Computed values

| Compound | Symmetry | Case | Theory | Calculated largest spacing between adjacent energy levels near the Fermi level [eV] | Calculated E_gap (HOMO-LUMO) [eV] | measured |
|---|---|---|---|---|---|---|
| Ge9Si | Cm | In_Ge (site 4 of 9), 1 out of 45 | HSE06 | 0.708 | 0.000 | - |
| W4STe7 | Cm | - | r2SCAN | 0.749 | 0.749 | - |
| In3Al2N5 | Imm2 | In_i[0], supercell size: 30 atoms | HSE06 | 0.857 | 0.000 | Al0.40In0.60N (alloy, P63mc): optical gap 2.3 eV (film, 298 K, apparent gap, high residual carrier concentration, optical transmittance) |
| Ge2SSe | P3m1 | neutral Se vacancy (site 3 of 3), 48-atom cell | optPBE-vdW | 0.248 | 0.248 | undoped Ge2SSe (alloy, Pnma): band gap 1.28 eV (optical absorption) |
| SnAs | - | Al substituting for As in a sheet, 1 in 18 | HISS | 1.634 | 1.634 | - |
| Na2TaBiO6 | R3 | Hg_Na (site 2 of 2), 1 out of 8 | HSE06 | 2.233 | 0.000 | - |
| BaSr2S3 | Immm | O_S (site 1 of 2), 1 out of 15 | HSE06 | 3.270 | 3.270 | - |
| KNbO3 | Pm | Rh substituting for Nb, 1 in 6 | GW (G0W0 from r2SCAN) | 1.386 | 1.321 | - |